Compound	Space group	Case	expt.	Functional	Remark	Result
chalcopyrite AgInS2	-	-	band gap = 1.9 eV (chalcopyrite)	PBE0	-	theoretical band gap 2.2 eV
hexagonal HfZrCSe	P-6m2	-	-	HSE06	-	energy of formation -1.4 eV/atom
monoclinic SrNiSn	C2/m	-	-	PBEsol+DMFT	-	largest lasting moment of a d shell in the paramagnet 0.065 μB; largest instantaneous moment of a d shell 0.931 μB; mass enhancement of the quasiparticles 1.170
monoclinic LaBr2I	P2_1/m	-	-	revTPSS	doubtful: it includes the strain energy of another functional's geometry	energy of formation -2.0 eV/atom
monoclinic TiIr2	C2/m	-	-	MS1	-	density of states within about 0.4 eV of the Fermi level 0.566 states/eV per atom
ZrCd6	Fm-3m	-	-	r²SCAN+rVV10+SOC	-	density of states within about 0.4 eV of the Fermi level 0.755 states/eV per atom
rhombohedral PtZnO2	R-3m	-	-	RPA@r²SCAN	-	energy of formation -0.8 eV/atom
tetragonal YScAu2Cd2	P4/mmm	superlattice with 1/1 periodicity	-	PBEsol	-	volume 20 Å³/atom
trigonal ScInTe2	P-3m1	superlattice with 3/3 periodicity	-	optPBE-vdW	-	volume 31 Å³/atom
rhombohedral NbIn	R-3m	-	-	HSE06	-	volume 21 Å³/atom
CoNiInBi	Pmn21	-	-	vdW-DF-C09	-	energy of formation 0.2 eV/atom
tetragonal MgAlY6C2	P4/mmm	superlattice with 1/1 periodicity	-	PBEsol	-	bulk modulus 76 GPa
TiAu2	P6/mmm	-	-	HSE06	-	density of states within about 0.4 eV of the Fermi level 0.526 states/eV per atom
VSe2H	-	two-dimensional crystal, 2L, θ = 180°, Se atop Se	-	r2SCAN	-	electron affinity 4.4 eV
cubic Ti3Pt	Pm-3n	-	volume = 15.91 Å³/atom (diffraction)	PBEsol	-	volume 15 Å³/atom
tetragonal ordered Ba0.5Sr0.5ZnSi	P4mm	-	-	AM05	doubtful: it includes the strain energy of another functional's geometry	energy of formation -0.4 eV/atom